Crystal & Space group & Case & Method & Remark & Result & lab value \\
\hline
VCr2N3 & P-6m2 & - & SevenNet-0 (machine-learned potential) & - & volume 8.5 Å³ per atom & - \\
tetragonal BiO₆Pb₂V & No. 123 & - & PBE & not the ground state; doubtful: it includes the strain energy of another functional's geometry & formation energy -1.29 eV per atom & - \\
rhombohedral As₄GaSb₃ & No. 160 & - & PET-MAD-S 1.6 (machine-learned potential) & - & volume 32.9 Å³ per atom & - \\
trigonal CoNiSi & No. 156 & - & PBE & - & magnetic moment 0.04 μB per atom & - \\
HfZrO4 & P-4m2 & +2% biaxial strain in the (001) plane, other dimensions held & SevenNet-0+D3(BJ) (machine-learned potential) & - & energy relative to the unstrained cell 15.55 meV/atom; mean in-plane stress, positive in tension 10.79 GPa & - \\
cubic AlLaO₃ & No. 221 & uniaxially strained by -2% along [001] & PET-OMat-S (machine-learned potential) & - & volume 11.0 Å³ per atom & unstrained AlLaO3 (Pm-3m): volume = 11.08 Å³/atom (diffraction) \\
tetragonal CdCu₂GeSe₄ & No. 121 & - & SevenNet-l3i5+D3(BJ) (machine-learned potential) & without LO-TO splitting & highest zone-center phonon 259 cm⁻¹ & CdCu2GeSe4 (Pmn21): highest zone-centre phonon = 277 cm⁻¹ (powder, 295 K, micro-Raman) \\
tetragonal CeO₂ & No. 136 & - & PBEsol & without LO-TO splitting & highest zone-center phonon 639 cm⁻¹ & CeO2 (fluorite, Fm-3m): highest zone-centre phonon = 465 cm⁻¹ \\
monoclinic GaIMnTe₂ & No. 10 & - & HSE06 & - & magnetic moment 0.00 μB per atom & - \\
rhombohedral P₂RuZn & No. 160 & - & PBEsol & - & volume 18.4 Å³ per atom & - \\
rhombohedral Co₉TiV₂ & No. 160 & - & PBE & - & lattice constant a 5.010 Å; lattice constant c 18.25 Å & - \\
tetragonal BaLi₂O₇Ta₂ & No. 139 & uniaxially strained by +1.5% along [110] & vdW-DF-cx & - & electron effective mass 0.42 electron masses & - \\